Computed values

Task: estimate the DFT (PBEsol) result for La2Cu2CSi2 (space group C2/m, #12).
Answer: volume 17.5 Å³ per atom

Task: estimate the DFT (PBEsol) result for NaTi2O4 (space group Fd-3m).
Answer: volume 11.4 Å³ per atom
In the lab, NaTi2O4 (Pnma) shows a volume of 10.51 Å³/atom (diffraction).

Task: estimate the PET-OMat-S (machine-learned potential) result for copper(I) tetracyanoborate (space group P-43m, #215) (biaxial ε_∥ = -2%, (110) plane).
Answer: volume 15.8 Å³ per atom

Q: What does r2SCAN meta-GGA give for CaCoF6 (space group R-3m, #166)?
A: The volume is 11.7 Å³ per atom.

Q: What does r2SCAN meta-GGA give for TaRuCoCu (space group Pmmm, #47)?
A: The volume is 13.3 Å³ per atom.

Q: What does DFT-LDA give for SbGaSe2Te (space group R3m, #160) (at 2 gigapascals)?
A: The volume is 23.7 Å³ per atom.

Q: What does DFT-LDA give for In3LaAs2 (space group P-3m1, #164)?
A: The volume is 23.3 Å³ per atom.

Task: estimate the N12 result for CoAu5 (space group Cmmm) (remark: not the ground state).
Answer: volume 16.4 Å³ per atom

Task: estimate the r2SCAN meta-GGA result for orthorhombic tridymite (silica) (space group C222_1, #20) (biaxial ε_∥ = +0.8%, (010) plane).
Answer: volume 15.2 Å³ per atom
Experimentally, unstrained SiO2 (C2221) has a volume of 15.08 Å³/atom (diffraction).

Task: estimate the SevenNet-0 (machine-learned potential) result for ZrFePb2O6 (space group Fm-3m).
Answer: volume 13.4 Å³ per atom

Task: estimate the HSE06 hybrid DFT result for Ba3In2As2P2 (space group Cm, #8) (biaxial ε_∥ = -1.5%, (001) plane).
Answer: volume 30.2 Å³ per atom

Task: estimate the r2SCAN meta-GGA result for ordered Zr0.75Ti0.25O2 (space group P-43m, #215) (biaxial ε_∥ = +2.4%, (001) plane).
Answer: volume 11.3 Å³ per atom

Q: What does r2SCAN meta-GGA give for In6AlAs6P (space group R3m)?
A: The volume is 27.2 Å³ per atom.

Q: What does DFT (PBEsol) give for ordered Ca2IrPtAl0.5Ga0.5 (space group C2, #5)?
A: The volume is 20.3 Å³ per atom.

Q: What does HSE06 hybrid DFT give for Zr4Ir4Si3Ge (space group Pm) (-4.5% uniaxial strain along [100])?
A: The volume is 15.7 Å³ per atom.

Q: What does HISS give for Na2Li2CaBi2 (space group R-3m, #166)?
A: The volume is 26.6 Å³ per atom.